{"compound": "tetragonal SnLaO", "space_group": "P4/nmm, #129", "system": "(101) surface, slab: large", "method": "the study of adsorption in HSE06+D4 (starting from r²SCAN+rVV10's structures)", "energy of adsorption of OH from the D4-corrected HSE06 hybrid functional [eV]": -0.75}
{"compound": "monoclinic bismuth magnesium titanate", "space_group": "Pc, #7", "method": "r²SCAN+rVV10", "shear modulus G [GPa]": 59, "Young's modulus [GPa]": 149}
{"compound": "orthorhombic TiNiTe2", "space_group": "Cmce, #64", "method": "r²SCAN+rVV10", "volume [Å^3/atom]": 22.7}
{"compound": "tetragonal Rh4La2CaGe3", "space_group": "P-4m2, #115", "system": "(001) surface", "method": "r²SCAN", "surface energy [J/m^2]": 0.79}
{"compound": "orthorhombic Al2GaP3", "space_group": "Pmn21, #31", "method": "TASK", "TASK-calculated energy separation between the lowest direct gap and the fundamental gap [eV]": 0.00}
{"compound": "orthorhombic IrGaO4", "space_group": "Cmmm, #65", "method": "r²SCAN", "volume [Å^3/atom]": 10.4}
{"compound": "rhombohedral VMgLa2O6", "space_group": "R-3, #148", "system": "He interstitial", "method": "r²SCAN", "change in the cell's net magnetic moment due to a single helium interstitial [μB]": 0.00}
{"compound": "orthorhombic CdBaS2", "space_group": "Pnma, #62", "method": "G0W0 from r²SCAN (with r²SCAN's spin-orbit coupling added)", "theoretical lowest direct energy gap at the G0W0 level including spin–orbit interaction [eV]": 3.17, "theoretical G0W0+SOC direct–fundamental gap difference [eV]": 0.00}
{"compound": "cubic Ru4CaAs12", "space_group": "Im-3, #204", "method": "r²SCAN", "volume [Å^3/atom]": 18.3}
{"compound": "Na3GaS3", "space_group": "P21/c", "method": "r²SCAN", "bulk modulus B [GPa]": 28}
{"compound": "tetragonal hafnium oxide", "space_group": "P42/nmc, #137", "method": "r²SCAN", "volume [Å^3/atom]": 11.0, "experiment": "HfO2 (P21/c): volume 11.53 Å³/atom (diffraction)"}
{"compound": "tetragonal Ga2BeSiN4", "space_group": "I-42m, #121", "system": "(101) surface", "method": "r²SCAN", "surface energy [J/m^2]": 2.67}